Comparing methods with experiment: lattice constant c

AuPb3 (I-42m)
- calculated, r2SCAN: 5.994 Å
- calculated, PBEsol: 5.916 Å
- lab: 5.877 Å (diffraction)
- lab: 5.878 Å (tetragonal, diffraction)

LaPdGa6 (P4/mmm)
- calculated, PBE: 7.998 Å
- calculated, PBEsol: 7.847 Å
- lab: 7.923 Å (single crystal, single-crystal X-ray diffraction)

Lu2In (P63/mmc)
- calculated, PBEsol: 6.468 Å
- calculated, r2SCAN: 6.547 Å
- lab: 6.569 Å (powder)

Na2MgSn (P63/mmc)
- calculated, PBEsol: 9.959 Å
- calculated, PBE: 10.1 Å
- lab: 10.095 Å (single crystal, single-crystal X-ray diffraction)

KRh2P2 (I4/mmm)
- calculated, PBEsol: 12.91 Å
- calculated, r2SCAN: 13.13 Å
- lab: 12.986 Å

SmMnGe (P4/nmm)
- calculated, PBEsol: 7.368 Å
- lab: 7.375 Å (powder diffraction)

hexagonal Rb3Bi
- calculated, r2SCAN: 6.483 Å
- lab: 11.46 Å (Na3As type)

ThPb (I41/amd)
- calculated, r2SCAN: 11.22 Å
- lab: 11.288 Å (diffraction)

ScRu6P4 (P-6m2)
- calculated, r2SCAN: 3.651 Å
- lab: 3.625 Å (single crystal, single-crystal X-ray diffraction)

alpha-UOF4
- calculated, PBEsol: 5.793 Å
- lab: 5.72 Å (rhombohedral, X-ray diffraction)
- lab: 5.658 Å (diffraction)

4Hb-TaSe2
- calculated, PBE+D3(BJ): 24.55 Å
- calculated, r2SCAN+rVV10: 25.26 Å
- calculated, r2SCAN+D3(BJ): 25.19 Å
- lab: 25.149 Å (diffraction)

YAuGe (P63mc)
- calculated, LDA: 7.144 Å
- calculated, r2SCAN+rVV10: 7.349 Å
- calculated, HSE06: 7.318 Å
- lab: 7.309 Å (diffraction)